Simulation summary

At the MACE-MPA-0 (machine-learned potential) level, Y2CuAgSe4 (C2/m) (C2/m ordered phase, 100% dissimilar pairs) shows an isotropic aggregate VS of 1.891 km s⁻¹ and an elastic Debye temperature θD of 214.8 K.
At the r²SCAN level, MoTa2Nb4 (C2/m) (P = 9 GPa) shows a mean atomic volume of 17 Å^3/atom.
At the GGA-PBEsol level, LiNbO3-type ZnSnO3 (R3c) (+0.75% biaxial strain in the (11-20) plane) shows a hole effective mass mh* harmonically averaged over directions of 2.201 m₀, a strain-induced change in total energy of 0.959 meV atom⁻¹ and an average in-plane stress (tensile positive) of 2.063 GPa.
At the mTASK level, C18H14O2Se2 (P-1) shows a calculated energy gap of 1.1 eV.
According to PET-OMat-S (machine-learned potential), ordered Cu2Zn0.5Cd0.5SnS4 (C2) (under biaxial strain of -1% in the (001) plane) has a strain-induced change in total energy of 1.544 meV atom⁻¹ and an average in-plane stress (tensile positive) of -1.156 GPa.
According to r²SCAN, InSb3Al4N8 (R3m) has a density of 5.090 g/cc, a mean NN distance of 1.979 Å, a cell length a of 3.205 Å, a cell length c of 77.03 Å and a Sb-site bond length averaged over the 4 nearest neighbours of 2.369 Å.
According to r2SCAN+rVV10, V2MoZrN4 (P-6m2) has an E_form of -1.1 eV atom⁻¹.
According to r²SCAN, CaAg4P2 (Cmmm) has a spectral reflectance at 589 nm of 46.45 %, a refractive index at 589 nm of 2.867, an optical extinction coefficient at a wavelength of 589 nm of 2.542, a refractive index at 193 nm of 1.345 and an optical extinction coefficient at a wavelength of 193 nm of 1.640.
According to HSE06, MgAuF5 (P-1) has a calculated lowest direct bandgap of 4.482 eV.
According to LDA, TiCo2NiSi5 (P3m1) has a mean atomic volume of 13 Å^3/atom.
According to HSE06+D3(BJ), ZrSe3 (P21/m) ((001) plane strained biaxially by +3%, remaining dimensions unchanged) has a calculated energy gap of 1.4 eV. In the lab, unstrained ZrSe3 (ZrSe3 type, P21/m) shows an optical gap of 1.25 eV.
According to rVV10, SiCl4 (I-43m) (at 0.5 GPa) has an effective mass of electrons of 0.71 m₀.
According to SevenNet-l3i5 (machine-learned potential), Yb2NiPdSb2 (P-4m2) has a minimum optical phonon frequency ω_min at the Γ point (imaginary modes negative) of 45.61 cm⁻¹.
At the PET-OMat-S (machine-learned potential) level, SnGe5Pb2 (Pmm2) shows an E_form of 0.2 eV atom⁻¹.
According to HSE06, Pt (-3.6% uniaxial deformation along [001]) has a calculated energy gap of 0.0 eV. Experiment gives unstrained Pt (Fm-3m) a band gap of 0 eV (a metal, no gap).
At the PET-MAD-S 1.6 (machine-learned potential) level, BaScSiF (P4/nmm) shows a mean atomic volume of 25 Å^3/atom.
According to HSEsol, HfPd2In (P4/mmm) has an electronic density of states near the Fermi level (within about 0.2 eV) of 0.338 states/eV per atom and a ⟨vF⟩ of 5.461 10⁵ m/s.
According to vdW-DF-C09, ZrPt2Se6 (C2/m) (under biaxial strain of -1.2% in the (001) plane) has a calculated energy gap of 0.6 eV.
According to PBEsol+DMFT, Sc3TiO (Pm-3m) (remark: not the ground state) has a largest persistent d-electron local moment in the paramagnet of 1.064 μB, a maximum equal-time d-shell moment of 1.921 μB and a quasiparticle mass renormalization of 1.503.
At the r2SCAN+D3(BJ) level, VSnTiS6 (Cm) shows a Ti-site bond length averaged over the 6 nearest neighbours of 2.432 Å.
According to GGA-PBEsol, D03 Mn3Si (remark: doubtful) has a mean atomic volume of 11 Å^3/atom. Measurements on it find a volume of 11.67 Å³/atom (diffraction).
At the GGA-PBEsol level, SrSiO3 (Pm-3m) ((001) plane strained biaxially by -1.5%, remaining dimensions unchanged) shows a strain-induced change in total energy of 7.747 meV atom⁻¹ and an average in-plane stress (tensile positive) of -8.255 GPa.
According to GGA-PBEsol, Zn2AuAl (P4/mmm) has an elastic stiffness coefficient c44 of 5.08 GPa and an isotropic Poisson ratio (VRH) of 0.428.
According to HSE06, K2NaGeOF5 (I4mm) (under biaxial strain of +1.5% in the (110) plane) has a calculated lowest direct bandgap of 5.300 eV, a hole effective mass mh* harmonically averaged over directions of 3.028 m₀, a strain-induced change in total energy of 1.005 meV atom⁻¹ and an average in-plane stress (tensile positive) of 1.086 GPa.
According to r²SCAN, Fe5CoZn2 (Pbam) has an electronic density of states near the Fermi level (within about 0.4 eV) of 0.519 states/eV per atom and a maximum spin magnetic moment on a single atom of 2.728 μB.
At the HSE12 level, NiCu6 (C2/m) (+1.5% uniaxial deformation along [010]) shows a mean atomic volume of 12 Å^3/atom.
According to LDA, MgBi2O4 (C2/m) has a calculated lowest direct bandgap of 2.145 eV.
At the v2-sregTM level, VHfTaTe6 (R3) shows a net magnetic moment μ of 0.2 Bohr magnetons per atom.
At the r²SCAN level, Ni3Si4 (C2/m) shows a mean atomic volume of 12 Å^3/atom.
According to LDA, C6H5IN2 (P-1) (remark: doubtful: it includes the strain energy of another functional's geometry) has an E_form of 0.0 eV atom⁻¹.
According to r²SCAN, Ba2IrNiZn6 (R-3m) has an E_form of -0.3 eV atom⁻¹.
At the r2SCAN+D3(BJ) level, CH7N7O4 (Pc) (under biaxial strain of +1.5% in the (001) plane) (remark: doubtful) shows a hole effective mass mh* harmonically averaged over directions of 5.028 m₀.